Calculated properties

With HSE06 hybrid DFT, we obtain for lead tin sulfide (PbSnS2) (space group Amm2) (under biaxial strain of +1% in the (001) plane) (remark: doubtful) a harmonic mean of the directional hole effective masses of 0.219 m0.

With r2SCAN meta-GGA, we obtain for C3H6N6O5 (space group P21/c) (remark: doubtful) a harmonic mean of the directional hole effective masses of 7.250 m0.

Calculations on C7H8S (space group P21) with r2SCAN+D3(BJ) yield a harmonic mean of the directional hole effective masses of 5.152 m0.

Calculations on gallium sulfide (GaS) (space group R-3m) (under biaxial strain of -1% in the (10-10) plane) with r2SCAN+rVV10 yield a harmonic mean of the directional hole effective masses of 0.482 m0.

With MS-PBEl, we obtain for WSe2 (space group P-6m2) (at 1 GPa) a harmonic mean of the directional hole effective masses of 0.936 m0. In experiments on WSe2 (2H (Bernal-stacked) bilayer, P63/mmc), the hole mass is 0.38 m_e (few layers, 2 layers, scanning SET compressibility).

Calculations on gallium scandium nitride (GaSc3N4) (space group Imm2) with DFT-LDA yield a harmonic mean of the directional hole effective masses of 0.393 m0.

Calculations on BaLuCuS2Se (space group Cmcm) with DFT (PBEsol) yield a harmonic mean of the directional hole effective masses of 0.511 m0.

With mTASK, we obtain for ZnAt2 (space group I-42d) a harmonic mean of the directional hole effective masses of 0.754 m0.

With DFT (PBEsol), we obtain for ZnO (space group P3m1) a harmonic mean of the directional hole effective masses of 0.355 m0 and a median photon energy hν for optical transitions of 5.736 eV. In the lab, ZnO (P63mc) shows a hole mass of 0.59 m_e (overall value).

Calculations on AsP3S8Se8Tl4 (space group C2) with r2SCAN meta-GGA yield a harmonic mean of the directional hole effective masses of 0.652 m0.

With DFT (PBEsol), we obtain for B2GeHgO6 (space group R-3) (under biaxial strain of -0.75% in the (11-20) plane) (remark: doubtful) a harmonic mean of the directional hole effective masses of 1.715 m0.

Calculations on barium calcium bismuth bromide (BaCaBiBr) (space group R-3m) with r2SCAN meta-GGA yield a harmonic mean of the directional hole effective masses of 1.518 m0.

Calculations on AgBC4N4 (space group P-43m) with HSE06 hybrid DFT (remark: doubtful) yield a harmonic mean of the directional hole effective masses of 5.070 m0.

Calculations on barium palladium oxide (BaPdO3) (space group P63/mmc) with r2SCAN meta-GGA yield a harmonic mean of the directional hole effective masses of 2.925 m0.

With DFT (PBEsol), we obtain for barium lutetium oxide (Ba2Lu2O5) (space group Ima2) (remark: doubtful) a harmonic mean of the directional hole effective masses of 0.859 m0.

With r2SCAN+D4, we obtain for C4H5BrN2O (space group P-1) (under 1 GPa) a harmonic mean of the directional hole effective masses of 2.850 m0.

Calculations on CClN (space group Imm2) with rVV10 yield a harmonic mean of the directional hole effective masses of 1.452 m0.

With r2SCAN+D3(BJ), we obtain for I2NbS (space group C2) (remark: doubtful) a harmonic mean of the directional hole effective masses of 5.523 m0.

Calculations on O2Si (space group P6322) ([1-100] axis strained by -3%, remaining dimensions unchanged) with r2SCAN meta-GGA (remark: doubtful) yield a harmonic mean of the directional hole effective masses of 1.960 m0.

With r2SCAN meta-GGA, we obtain for Mg3SSe2 (space group Immm) (remark: doubtful) a harmonic mean of the directional hole effective masses of 0.653 m0.

Calculations on AlHgSbSe (space group R3m) with HLE17 yield a harmonic mean of the directional hole effective masses of 0.176 m0.

With DFT (PBEsol), we obtain for niobium vanadium oxide (NbVO5) (space group Cc) (uniaxially strained by +2% along [010]) a harmonic mean of the directional hole effective masses of 2.393 m0, an E_strain of 1.809 meV atom⁻¹ and a σ_uniaxial (tensile > 0) of 2.921 GPa.

Calculations on magnesium mercury zinc sulfide (MgHgZnS3) (space group Imm2) with GLLB-SC yield a harmonic mean of the directional hole effective masses of 0.526 m0.

With r2SCAN meta-GGA, we obtain for Ta2O5 (space group C2/m) (-2.25% biaxial strain in the (010) plane, other dimensions held) (remark: doubtful: it relaxed to a cell whose proportions differ from the given one's by over 8%) a harmonic mean of the directional hole effective masses of 1.246 m0, an E_strain of 14.05 meV atom⁻¹ and a mean biaxial stress (tension positive) of -5.564 GPa.

With r2SCAN meta-GGA, we obtain for B2CaS4 (space group Cccm) (remark: doubtful) a harmonic mean of the directional hole effective masses of 0.641 m0.

Calculations on BaBr2HgO2Pb (space group Cm) with vdW-DF-C09 (remark: doubtful) yield a harmonic mean of the directional hole effective masses of 2.854 m0.

Calculations on CH7N7O4 (space group Pc) (under 1 GPa) with EV93 (remark: doubtful) yield a harmonic mean of the directional hole effective masses of 4.920 m0.

Calculations on indium scandium aluminum nitride (In2ScAl2N5) (space group I-4m2) (using the In2GaAl2N5 cell parameters) with DFT (PBEsol) yield a harmonic mean of the directional hole effective masses of 0.842 m0.

With r2SCAN meta-GGA, we obtain for strontium calcium gallium phosphide (Sr2CaGa2P4) (space group P1) a harmonic mean of the directional hole effective masses of 0.348 m0.

Calculations on BrCl3Sn (space group Pmn21) with TASK yield a harmonic mean of the directional hole effective masses of 3.083 m0.

With DFT (PBEsol), we obtain for strontium nickel fluoride (Sr2NiF6) (space group Cmce) (remark: doubtful) a harmonic mean of the directional hole effective masses of 4.651 m0.

With DFT-LDA, we obtain for C9H9ClO3 (space group P21) (under 1 GPa) a harmonic mean of the directional hole effective masses of 2.233 m0.